Computed values

formula; case; functional; volume [Å³/atom]; experimental value
rock-salt NaCl; -; WC; 22; volume = 22.43 Å³/atom (diffraction)
CuAu-ordered GaP₀.₅As₀.₅; +0.75% biaxial strain in the (001) plane; GFN1-xTB (tight binding); 23; -